- Ti2NbCo6Pt3 [No. 6], copper substituting for platinum (next to 8 Co, 2 Nb and 2 Ti), 1-in-6 replacement: r²SCAN+rVV10 density of states within about 0.4 eV of the Fermi energy 0.459 states/eV per atom, spin polarisation in the vicinity of the Fermi level -73.47 %, net spin magnetisation per cell 8.224 μB, largest atomic spin magnetic moment 1.392 μB
- In7GaAs5Sb3 [No. 160], neutral antisite arsenic on the indium sublattice (site 5 of 7), supercell of 48 atoms: r2SCAN mean radial displacement of the defect's first coordination shell (positive outward) -0.017 angstrom, largest displacement of a host atom 0.098 angstrom
- MgYScAl [No. 216]: PBEsol second-order elastic constant C44 68.07 GPa, polycrystalline Poisson's ratio ν (Hill average) 0.236, vL (polycrystal) 5.776 km/s, aggregate shear-wave velocity VS 3.394 km/s, Debye temperature derived from elastic moduli 398.6 K
- CaPb4S5 [No. 71]: SG4 average volume per atom 25.0 Å^3/atom
- HfFeGe [P4/nmm]: r2SCAN formation enthalpy -0.39 eV per atom
- In6AlAs6Sb [No. 8], silicon substituting for arsenic (site 2 of 6), 1-in-18 replacement: r2SCAN a-axis lattice constant 7.455 angstrom, cell length b 4.303 angstrom, c-axis lattice parameter 24.98 angstrom, doped-site bond distance d_avg, averaged over the 4 nearest neighbours 2.568 angstrom, lattice volume change on a per-atom basis -0.484 %
- RuIr3 [No. 123], (110) facet, 9.5-Å-thick slab: PET-OMat-S (machine-learned potential) E_surf 3.04 J m-2
- Co2AuCu3Sn6 [No. 149], (11-20) facet, 3.5-Å-thick slab: LDA density of states within about 0.2 eV of the Fermi energy 0.828 states/eV per atom
- HgZn2S3 [No. 160], (11-20) facet, 7.8-Å-thick slab: r2SCAN E_vac − E_CBM 4.13 eV
- RaSrCdSb2 [No. 36], (110) facet, 9.4-Å-thick slab: WC (remark: doubtful: it includes the strain energy of another functional's geometry) E_surf 0.68 J m-2
- CaSnO3 [R-3], (10-11) surface, 9.1 Å film: r²SCAN+rVV10+SOC ionization potential 5.24 eV [expt.: CaSnO3 (Pnma): ionisation energy 8.207 eV (film, 17 nm, in situ UPS)]
- Y3IrNi2Al3 [No. 189], (10-10) facet, 18.1-Å-thick slab: r2SCAN E_vac − EF 3.04 eV